DFT results

Al2AgTi in P-6m2 by DFT-r2SCAN (remark: without LO-TO splitting) -> maximum zone-center phonon frequency (no LO-TO splitting) 335 cm-1
alpha-PbO2-type GeO2 by r²SCAN+D3(BJ)-ATM (remark: without LO-TO splitting) -> maximum zone-center phonon frequency (no LO-TO splitting) 827 cm-1; vs experiment: GeO2 (rutile, P42/mnm): highest zone-centre phonon = 870 cm⁻¹ (single crystal, B2g, Raman)
In2P2S2Te5Se in P1, -0.5% uniaxial strain along [010] by DFT-PBEsol (remark: without LO-TO splitting) -> maximum zone-center phonon frequency (no LO-TO splitting) 505 cm-1
Ag4SrSb2 in R-3m, +2% uniaxial strain parallel to [11-20] by DFT-r2SCAN (remark: without LO-TO splitting) -> maximum zone-center phonon frequency (no LO-TO splitting) 137 cm-1
Ag5YBa2S6 in C2/m, biaxially strained by +1% in the (010) plane, cell otherwise fixed by DFT-PBEsol (remark: without LO-TO splitting) -> maximum zone-center phonon frequency (no LO-TO splitting) 321 cm-1
H2Cd2O3 in P-3m1 by HSE06+D3(BJ) (remark: without LO-TO splitting) -> maximum zone-center phonon frequency (no LO-TO splitting) 3889 cm-1
BaCu2As2 in P4/mmm by PET-MAD-S 1.6 (machine-learned potential) (remark: without LO-TO splitting) -> maximum zone-center phonon frequency (no LO-TO splitting) 222 cm-1
SrAlInSnO6 in R3, -1% biaxial strain in the (11-20) plane by DFT-r2SCAN (remark: without LO-TO splitting) -> maximum zone-center phonon frequency (no LO-TO splitting) 614 cm-1
AuK2Br2Cl2 in Cmmm, biaxially strained by -1.5% in the (001) plane, cell otherwise fixed by DFT-PBEsol (remark: without LO-TO splitting) -> maximum zone-center phonon frequency (no LO-TO splitting) 272 cm-1
Ga3P2As in Pmm2 by DFT-r2SCAN (remark: without LO-TO splitting) -> maximum zone-center phonon frequency (no LO-TO splitting) 381 cm-1
RbBrF6 in R-3m by DFT-PBEsol (remark: without LO-TO splitting) -> maximum zone-center phonon frequency (no LO-TO splitting) 556 cm-1; vs experiment: RbBrF6 (R-3): highest zone-centre phonon = 564 cm⁻¹ (powder, Raman spectroscopy at room temperature)
Au2RhSc in P4/mmm by BEEF-vdW (remark: without LO-TO splitting) -> maximum zone-center phonon frequency (no LO-TO splitting) 209 cm-1
Ga5P4Sb in R3m, at 3 GPa by DFT-r2SCAN (remark: without LO-TO splitting) -> maximum zone-center phonon frequency (no LO-TO splitting) 396 cm-1
half-Heusler TiIrSb in F-43m by PET-OMAD-S (machine-learned potential) (remark: without LO-TO splitting) -> maximum zone-center phonon frequency (no LO-TO splitting) 220 cm-1
Mg3ZnTe4 in P-43m by r²SCAN+D3(BJ)-ATM (remark: without LO-TO splitting) -> maximum zone-center phonon frequency (no LO-TO splitting) 280 cm-1
SnCdNa2Te4 in I-4, at the lattice parameters of Na2ZnSnTe4 by MACE-MPA-0 (machine-learned potential) (remark: without LO-TO splitting) -> maximum zone-center phonon frequency (no LO-TO splitting) 189 cm-1